| Crystal | Symmetry | Functional | Remark | Result | experimental value |
|---|---|---|---|---|---|
| B2 MgAg | Pm$\bar{3}$m, No. 221 | PBEsol | - | Drude plasma energy (mean over directions) 8.514 eV; resistivity times mean free path, ρλ (mean over directions) 9.128 10⁻¹⁶ Ω m²; Poisson's ratio (Hill average) 0.311; longitudinal speed of sound in a polycrystal 4.312 km/s; transverse speed of sound in a polycrystal 2.257 km/s; elastic Debye temperature 288.6 K | - |
| Ag | Fm-3m | LDA | - | Drude plasma energy (mean over directions) 9.462 eV; resistivity times mean free path, ρλ (mean over directions) 8.164 10⁻¹⁶ Ω m² | plasma energy 9.17 eV (Drude fit to measured dielectric function) |
| Li1 Sr3 | Fm$\bar{3}$m, No. 225 | PBEsol | doubtful | Drude plasma energy (mean over directions) 2.829 eV | - |
| fcc lead | - | PBEsol | - | Drude plasma energy (mean over directions) 9.492 eV; resistivity times mean free path, ρλ (mean over directions) 7.947 10⁻¹⁶ Ω m² | plasma energy 7.36 eV (from a Drude fit to permittivity) |
| AgPt | P4/mmm | r²SCAN+rVV10 | - | Drude plasma energy (mean over directions) 7.076 eV; Drude plasma energy (in the basal plane) 7.883 eV; Drude plasma energy (along c) 5.092 eV; resistivity times mean free path, ρλ (mean over directions) 8.619 10⁻¹⁶ Ω m²; resistivity times mean free path, ρλ (in the basal plane) 6.936 10⁻¹⁶ Ω m²; resistivity times mean free path, ρλ (along c) 16.75 10⁻¹⁶ Ω m² | - |
| Pd | Fm-3m | PBE | - | Drude plasma energy (mean over directions) 7.441 eV; resistivity times mean free path, ρλ (mean over directions) 4.135 10⁻¹⁶ Ω m² | plasma energy 5.5 eV |
| Pt | Fm-3m | PBEsol | - | Drude plasma energy (mean over directions) 8.877 eV; resistivity times mean free path, ρλ (mean over directions) 3.453 10⁻¹⁶ Ω m² | plasma energy 5.15 eV (fcc, optical) |